{"compound": "BaSrMg2SeS3", "space_group": "Pmm2", "method": "PET-OMat-S (machine-learned potential)", "Voigt–Reuss–Hill shear modulus [GPa]": 24.26, "E_VRH [GPa]": 62.16, "max. Γ phonon freq. (computed cell) [1/cm]": 338.6, "Ba₂Mg₂SeS₃–Sr₂Mg₂SeS₃ mixing energy (Pmm2 endmembers as reference) [meV atom⁻¹]": 11.15, "Poisson's ratio from the Hill-averaged bulk and shear moduli": 0.281, "longitudinal sound speed in the polycrystalline material [km/s]": 4.686}
{"compound": "1T-HfS2", "space_group": "P-3m1", "system": "+1.5% shear strain between [1-100] and [11-20]", "method": "r2SCAN+D3(BJ)", "remark": "without LO-TO splitting", "highest Γ-point phonon frequency [1/cm]": 336, "experiment": "unstrained HfS2 (1T, P-3m1): highest zone-centre phonon 340.2 cm⁻¹ (300 K, Raman scattering)"}
{"compound": "BaAl2O4", "space_group": "C2", "system": "-3.6% uniaxial strain along [001]", "method": "SCAN+rVV10", "mean atomic volume [Å³/atom]": 15, "experiment": "unstrained BaAl2O4 (P6322): volume 14.88 Å³/atom (diffraction)"}
{"compound": "Ca₂Se₃Sr", "space_group": "No. 71", "method": "PBEsol", "max. Γ phonon freq. (computed cell) [1/cm]": 229.0}
{"compound": "MnRh₂Ta", "space_group": "No. 123", "method": "LDA", "calculated VBM–CBM gap [eV]": 0.0}
{"compound": "CaCoHP", "space_group": "No. 166", "method": "SevenNet-l3i5 (machine-learned potential)", "mean atomic volume [Å³/atom]": 15}
{"compound": "AlAsCaO", "space_group": "No. 186", "method": "LDA", "mean atomic volume [Å³/atom]": 18}
{"compound": "B₂CrMn", "space_group": "No. 38", "method": "WC", "net magnetization [μB/atom]": 0.5}